When Li2Cd3Te4 (space group P-43m, No. 215) is calculated with r2SCAN+rVV10, the bulk modulus is 32 GPa. We ran DFT-r2SCAN on the (010) surface of Mg3Nb2O8 (space group C2/m) and found that its ionization energy is 6.57 eV. We ran DFT-r2SCAN on Ta4CoSi (space group Cmmm) and found that its phonon-limited resistivity at 300 K is 140.2 μΩ cm. We ran DFT-r2SCAN on YSiF (space group Cmcm, No. 63) and found that its density is 4.55 g/cm³, its cohesive energy is 5.55 eV/atom and its states at Fermi level is 0.152 per eV per atom. When Ba2Be2ZrO6 (space group R-3m, No. 166) is calculated with DFT-HSE06, the calculated band gap is 5.97 eV. We ran DFT-r2SCAN on Cu8AlGe (space group P21, No. 4) (wavelength: 633, thickness: 10) and found that its yellowness b* is 3, its chroma C* is 4, its share of sunlight that a flat surface absorbs is 32 %, its transmittance of daylight through a film 10 nm thick is 18 %, its width of the hyperbolic range of photon energy is 0.00 eV and its contrast of the reflectance between polarisations at 633 nm is 1 points. We ran DFT-r2SCAN on Cu2B2Se3S(30-1) surface (space group C2, No. 5) and found that its surface energy is 0.40 J/m². We ran DFT-r2SCAN on ordered In1.5Ga0.5O3(21-31) surface (space group R-3, No. 148) (remark: may be polar) and found that its surface energy is 1.25 J/m². When Ac2AsI2 (space group R-3m) (gap: HSE06, wavelength: 193, period: 100, width: 30, height: 150) is calculated with r2SCAN, with independent particles, the film's refractive index n at 193 nm is 2.03 and the film's extinction coefficient k at 193 nm is 1.90. We ran DFT-r2SCAN on gamma-BiB3O6 and found that its volume is 9.6 Å³ per atom. When BiB3O6 (C2) is measured, the volume is 11.13 Å³/atom (diffraction). When CdInGaSnP4 (space group I-4, No. 82) is calculated with DFT-HSE06, the volume is 24.1 Å³ per atom. When Cu2SiC2O2F6(11-22) surface (space group P-3, No. 147) is calculated with r2SCAN+U+rVV10 (remark: perhaps lowered by a distortion), the surface energy is 0.14 J/m². When Bi2MgO4 (space group P42/mbc) is calculated with r2SCAN+rVV10, the magnetic moment is 0.00 μB per atom. We ran r2SCAN+rVV10 on In4BiTe2(312) surface (space group I41/amd, No. 141) and found that its surface energy is 0.37 J/m². We ran DFT-HSE06 on TiWRu4ZnSn (space group P4/mmm, No. 123) and found that its magnetic moment is 0.00 μB per atom. When Ti3Ru3AsP2 (space group P3, No. 143) is calculated with r2SCAN+rVV10, the volume is 14.0 Å³ per atom.